Calculated properties

At the PET-OMAD-S (machine-learned potential) level, HfSn2PtS8 (hafnium tin platinum sulfide) in C2/m (+3% biaxial strain in the (100) plane) (remark: without LO-TO splitting) shows a highest zone-center phonon frequency of 323 cm⁻¹.
At the OFR2 level, intermetallic FePt2Ni in P4/mmm (-2.25% uniaxial strain along [001]) shows a calculated band gap of 0.00 eV.
At the GGA-PBEsol level, NaLiBe2Sb2 (sodium lithium beryllium antimonide) in P-3m1 (remark: doubtful) shows a lattice constant c of 7.877 Å.
According to HSE06, W2SnP (tungsten tin phosphide) in P4mm has a density of states within about 0.2 eV of the Fermi level of 0.421 states/eV per atom, a mean Fermi velocity of 5.017 10⁵ m/s, a shear modulus (Hill average) of 122.0 GPa, a Young's modulus (Hill average) of 298.9 GPa, an elastic constant C11 of 327.0 GPa and an elastic constant C12 of 128.0 GPa.
At the TPSS level, Ca2PtIn in P4/mmm (remark: doubtful) shows a mean Fermi velocity of 6.376 10⁵ m/s.
According to r2SCAN+SOC, RhPtGe (rhodium platinum germanide) in F-43m has a calculated band gap of 0.00 eV.
At the WC level, AlIn3N3Sb in P3m1 (on the lattice of In3AlN3As) shows a density of states within about 0.2 eV of the Fermi level of 0.108 states/eV per atom.
At the SevenNet-l3i5 (machine-learned potential) level, Sr2RuGaN (strontium ruthenium gallium nitride) in P4/mmm shows a shear modulus (Hill average) of 20.72 GPa, a Young's modulus (Hill average) of 54.39 GPa, an elastic constant C11 of 76.32 GPa, an elastic constant C12 of 11.54 GPa, an elastic constant C13 of 29.26 GPa and an elastic constant C33 of 192.4 GPa.
At the GGA-PBEsol level, ScW2B6 (scandium tungsten boride) in P6/mmm shows a volume of 8.8 Å³ per atom.
According to r2SCAN+rVV10, FeB in Cmcm (+1.2% biaxial strain in the (001) plane) has a volume of 8.1 Å³ per atom. Measurements on unstrained FeB (Pnma) find a volume of 8.23 Å³/atom (300 K, diffraction).
At the GGA-PBEsol level, ordered Hg0.6Zn0.4Se in R3m shows a volume of 26.2 Å³ per atom.
According to rVV10, ReMo2SSe5 in Cm (-0.8% biaxial strain in the (001) plane) (remark: without LO-TO splitting) has a highest zone-center phonon frequency of 362 cm⁻¹.